Compound, Symmetry, System, Method, Result, measured
Zn3InAlSe6, R3, +1.5% biaxial strain in the (0001) plane, r2SCAN+D3(BJ), mean electron effective mass 0.17 electron masses, -
wolframite-type nickel molybdate, "P2/c, monoclinic", ↑↑↓ spin order, DFT (r2SCAN), calculated band gap 1.33 eV, "NiMoO4 (P2/c): band gap = 1.7 eV (polycrystal, 295 K, optical reflectance edge)"